DFT-PBEsol gives MnS (R-3m) (under biaxial strain of +0.8% in the (0001) plane) a net magnetization of 0.0 μ_B/atom.
DFT (LDA) gives PbGe (P6_3mc) (P = 4.5 GPa) (remark: doubtful: it includes the strain energy of another functional's geometry) an enthalpy relative to the NiAs-type phase of 155.8 meV/atom.
revPBE predicts that Sr2CoMnO5 (P4/mmm) (+2.4% uniaxial strain along [001]) has a net magnetization of 0.7 μ_B/atom.
DFT-PBE predicts that Mg3Cr6Pt5Cd (R3m) has a cell parameter a of 4.328 Å and a c-axis lattice parameter of 53.15 Å.
HSE06@PBE gives α-cristobalite SiO2 a theoretical E_g (direct) of 7.527 eV. As measured, SiO2 (P42/mnm) has an optical gap of 8.75 eV (single crystal, 290 K, optical absorption threshold).
SCAN gives MoZr5N6 (P-6m2) (at the lattice parameters of HfZr5N6) a density of states within about 0.4 eV of the Fermi energy of 0.416 states/eV per atom.
MACE-MPA-0 (machine-learned potential) predicts that CsGaRe2O6 (P4/mmm) (remark: without LO-TO splitting) has a maximum zone-center phonon frequency (no LO-TO splitting) of 659 cm^-1.
DFT-PBEsol gives In4AlGaAs2Sb4 (Cm) (under biaxial strain of -0.5% in the (010) plane) a theoretical energy band gap of 0.0 eV.
GFN1-xTB (tight binding) gives GaB7N8 (Imm2) a hole effective mass m_h* harmonically averaged over directions of 1.811 m₀.
DFT-PBE gives cubic LaCoO3 (Pm-3m) a density of states within about 0.2 eV of the Fermi energy of 0.777 states/eV per atom, a degree of spin polarisation around E_F of -77.37 % and a max. atomic spin moment m_s of 1.178 μB.
SCAN predicts that a sheet of PbBi2Se4 (+3% uniaxial strain in its plane, at right angles to a shortest lattice vector) has an E_vac − E_VBM of 6.1 eV.
DFT-PBE predicts that V3Mn20C6 (Fm-3m) has a net magnetization of 0.5 μ_B/atom.
GFN1-xTB (tight binding) gives SnSi3Ge4 (Amm2) (remark: without LO-TO splitting) a maximum zone-center phonon frequency (no LO-TO splitting) of 338 cm^-1.
DFT-r2SCAN predicts that MgGe3Zn2O6 (P3m1) has a hole effective mass m_h* harmonically averaged over directions of 0.979 m₀.
DFT-PBEsol gives cubic LaAlO3 (Pm-3m) (+1.6% biaxial strain in the (001) plane) an effective mass of electrons of 0.51 m₀.
DFT-PBE gives zinc-blende CdS (F-43m) an average volume per atom of 26 Å^3/atom. When it is measured, the volume is 24.81 Å³/atom (diffraction).
SCAN predicts that Li2TaNbO6 (C2) (remark: doubtful: it includes the strain energy of another functional's geometry) has an enthalpy of formation of -2.8 eV per atom.
DFT (LDA) predicts that GeSiN2O (Cm) (uniaxial strain ∥ [010]: +1%) has an effective mass of electrons of 0.59 m₀.
DFT-PBE predicts that Ga7AlN2P6 (R3m) has an enthalpy of formation of -0.3 eV per atom.
DFT-PBEsol predicts that Ta2ReMoP4 (P3m1) has a density of states within about 0.2 eV of the Fermi energy of 0.408 states/eV per atom.
DFT-PBEsol predicts that Pb3Hg2Te5 (C2/m) has an average volume per atom of 31 Å^3/atom.
DFT-r2SCAN gives an isolated sheet of Ga2TeSe (uniaxial strain of +2% parallel to the shortest primitive vector) (remark: doubtful) an E_vac − E_VBM of 5.9 eV.
DFT-PBEsol gives Sn2Sb2Te5 (P-1) (ordered, space group P-1, 50% unlike pairs) a total-energy difference E − E(ordered Cm) of -0.442 meV/atom.
PBE0@PBE gives cubic ZrO2 (Fm-3m) a theoretical energy band gap of 6.0 eV. When ZrO2 (Fm-3m) is measured, the band gap is 5.8 eV (cubic fluorite, indirect).
DFT-PBE predicts that Ga5As3Sb2 (R3m) (biaxially strained by +1% in the (0001) plane, cell otherwise fixed) has a theoretical energy band gap of 0.0 eV. Experimentally, GaAs0.6Sb0.4 (alloy, F-43m) has a band gap of 0.95 eV (298 K, E0 transition; flash-evaporated films and bulk samples, optical measurement).
DFT-PBEsol gives L10 AuCu (P4/mmm) a minimum optical phonon frequency ω_min at the Γ point (imaginary modes negative) of 152.2 cm^-1.
WC gives Ga3Al2P3Bi2 (R3m) (remark: doubtful: it includes the strain energy of another functional's geometry) an enthalpy of formation of -0.1 eV per atom.
DFT-PBEsol gives BaNbPO2 (P4/mmm) a compression modulus of 133 GPa.
DFT-r2SCAN predicts that LuGa2AlO6 (R3) has an average volume per atom of 10 Å^3/atom.
DFT-PBEsol gives HgCd2S2Se (P3m1) (under biaxial strain of -0.8% in the (0001) plane) an ε_zz (z normal to the (0001) plane) of 0.737 %.
DFT-PBEsol gives NbTi2Si6 (C222) (+1.5% uniaxial strain along [010]) a density of states within about 0.2 eV of the Fermi energy of 0.312 states/eV per atom.
revPBE gives WMoIrPt (Pmm2) ([001] axis strained by +2%, remaining dimensions unchanged) a density of states within about 0.2 eV of the Fermi energy of 0.521 states/eV per atom and a Fermi velocity averaged over the Fermi surface of 5.210 10⁵ m/s.